Simulation summary

Q: What does mBJ give for Bi2FeAlO6 (space group R3) (remark: not the ground state)?
A: The net magnetization is 0.50 μB per atom.

Task: estimate the GGA-PBEsol result for AlSc3YN5 (space group Cm).
Answer: formation energy per atom -1.79 eV per atom

Task: estimate the GFN1-xTB (tight binding) result for Ga3Al2P5 (space group I-4m2).
Answer: cell volume per atom 22.0 Å³ per atom

Task: estimate the GGA-PBE result for NbTa3C4 (space group Pm-3m) (+2.4% biaxial strain in the (001) plane).
Answer: cell volume per atom 11.6 Å³ per atom

Task: estimate the GGA-PBEsol result for Zr3S (space group R-3c).
Answer: mass per unit volume 6.022 g/cm^3, nearest-neighbor distance averaged over all atoms 2.450 angstrom, cell parameter a 5.843 angstrom, lattice parameter c 17.11 angstrom and mean distance between the sulfur site and the 6 closest atoms 2.450 angstrom

Q: What does RPBE give for WN (space group P63/mmc) (remark: doubtful: it includes the strain energy of another functional's geometry)?
A: The energy relative to the P63mc phase is -3.35 meV/atom.

Task: estimate the PBE0 result for NaI (space group Fm-3m) (-0.5% biaxial strain in the (111) plane).
Answer: calculated band gap 5.45 eV
In the lab, unstrained NaI (Fm-3m) shows a band gap of 5.8 eV.

Q: What does GGA-PBE give for cubic CaZrO3 (space group Pm-3m)?
A: The mass per unit volume is 4.202 g/cm^3, the nearest-neighbor distance averaged over all atoms is 2.240 angstrom, the cell parameter a is 4.138 angstrom and the mean distance between the calcium site and the 12 closest atoms is 2.926 angstrom.
In experiments on it, a = 4.02 Å (diffraction). In experiments on CaZrO3 (perovskite type, Pnma), the density is 4.621 g/cm³ (X-ray cell volume).

Task: estimate the GGA-PBEsol result for W4HfC5 (space group P-6m2).
Answer: cell volume per atom 10.7 Å³ per atom

Q: What does PBE+U give for NbVBi3O9 (space group P2_1)?
A: The net magnetization is 0.07 μB per atom.

Task: estimate the r²SCAN result for VTaNbC3 (space group P3m1).
Answer: cell parameter a 3.107 angstrom, lattice parameter c 7.527 angstrom, mass per unit volume 9.522 g/cm^3 and nearest-neighbor distance averaged over all atoms 2.170 angstrom

Task: estimate the r²SCAN+D3(BJ) result for Zr3Se2S4 (space group P-1) (on the lattice of Sn3Se2S4).
Answer: calculated band gap 1.01 eV

Q: What does rev-vdW-DF2 give for Sn2GeSe3 (space group P-3m1) (-2.25% biaxial strain in the (0001) plane, other dimensions held)?
A: The calculated band gap is 0.00 eV.

Q: What does GGA-PBE give for InSc6YN8 (space group Cmmm) (+4.5% biaxial strain in the (001) plane, other dimensions held)?
A: The calculated band gap is 0.41 eV.

Task: estimate the GGA-PBEsol result for GaB3P4 (space group P-43m) (P-43m order).
Answer: cell parameter a 4.762 angstrom, mass per unit volume 3.476 g/cm^3 and nearest-neighbor distance averaged over all atoms 2.041 angstrom

Q: What does HSE06@PBE give for BiSbAs2O10 (space group P-1) (+2% biaxial strain in the (100) plane)?
A: The calculated Eg^dir is 2.165 eV.